{"compound": "ordered Sn0.5Ge0.5Te", "space_group": "Pmn2_1", "system": "-2.25% biaxial strain parallel to (010)", "method": "rVV10", "mean atomic volume [A^3/atom]": 31}
{"compound": "Al2 Nb1 O8 Ta1", "space_group": "Immm", "method": "DFT (PBE)", "formation energy from the elements [eV/atom]": -2.8}
{"compound": "CsCl-type nickel monoaluminide", "method": "MEAM (force field)", "polycrystalline longitudinal sound velocity [km/s]": 6.537, "polycrystalline transverse sound velocity [km/s]": 3.480, "Debye temperature (elastic) [K]": 507.0}
{"compound": "ordered IrGe0.5Si0.5", "space_group": "P2_1", "method": "DFT (PBE)", "density [g/cm^3]": 14.13, "mean NN distance [Å]": 2.514, "unit-cell edge length a [Å]": 4.850, "b-axis length [Å]": 4.840, "lattice parameter c [Å]": 4.857, "lattice angle β of the conventional cell [deg]": 91.12}
{"compound": "Cr3Si-type Nb3Si", "method": "DFT (PBE)", "mean atomic volume [A^3/atom]": 17, "experiment": "Nb3Si (Pm-3m): volume 18.79 Å³/atom (diffraction)"}
{"compound": "Hf1 Mo1 Si2", "space_group": "Pmm2", "method": "DFT (LDA)", "remark": "without LO-TO splitting", "highest optical phonon frequency at Γ [cm^-1]": 400}
{"compound": "C1 N2 Ti3", "space_group": "P-3m1", "system": "(0001) plane strained biaxially by +1.6%, remaining dimensions unchanged", "method": "MACE-MPA-0 (machine-learned potential)", "ΔE vs. the undeformed cell [meV/atom]": 9.950, "⟨σ∥⟩ (tension positive) [GPa]": 9.848}
{"compound": "Pb1 S1 Se1 Sn1", "space_group": "Pmc2_1", "method": "DFT (LDA)", "Γ-point frequency of the computational cell's topmost phonon branch [cm^-1]": 272.7}
{"compound": "orthorhombic zinc silicon nitride", "space_group": "Pna2_1", "system": "under uniaxial strain of -1% in the [001] direction", "method": "GLLB-SC", "hole effective mass (harmonic mean over directions) [m_0]": 1.230}
{"compound": "Co1 Cr1 Ni1 O4", "space_group": "Imma", "method": "DFT (r2SCAN)", "net magnetization [Bohr magnetons per atom]": 0.1}
{"compound": "Ge2 Hf1 Si2 Ti1", "space_group": "F222", "system": "+0.8% biaxial strain parallel to (010)", "method": "CHGNet 0.3.0 (machine-learned potential)", "ΔE vs. the undeformed cell [meV/atom]": 0.838, "⟨σ∥⟩ (tension positive) [GPa]": 0.949}
{"compound": "Mn1 N3 Th2", "space_group": "C2/m", "method": "hybrid DFT (HSE06)", "highest spin magnetic moment among all atomic sites [Bohr magnetons]": 3.166}